How well do first-principles methods describe TmZn2 (Imma)?

Volume
- calculated, PBEsol: 19.08 Å³/atom
- calculated, r²SCAN: 18.84 Å³/atom
- calculated, SevenNet-0 (machine-learned potential): 19.53 Å³/atom
- expt.: 19.50 Å³/atom (diffraction)